First-principles data

According to PET-OMat-S (machine-learned potential), rhombohedral Sr3MgPtO6 (R-3c, no. 167) (under uniaxial strain of -2.4% in the [1-100] direction) has an energy relative to the unstrained structure of 3.861 meV atom⁻¹ and a uniaxial stress σ (positive in tension) of -3.751 GPa.

Experiment gives unstrained GeTe (Fm-3m) a volume of 27.16 Å³/atom (diffraction). According to MACE-MPA-0 (machine-learned potential), cubic GeTe (Fm-3m, no. 225) ((001) in-plane biaxial strain of -3%) has a mean atomic volume of 25.5 Å³/atom.

Experiment gives unstrained Li2Te (Fm-3m) a volume of 22.93 Å³/atom (diffraction). At the DFT (PBE) level, antifluorite Li2Te (Fm-3m) (+1.5% uniaxial strain along [001]) shows a mean atomic volume of 23.2 Å³/atom.

In experiments on YScO3 (amorphous), the band gap is 6.0 eV (film). According to HSE06 hybrid DFT, tetragonal YScO3 (I4/mcm, no. 140) has a calculated band-gap energy of 4.52 eV.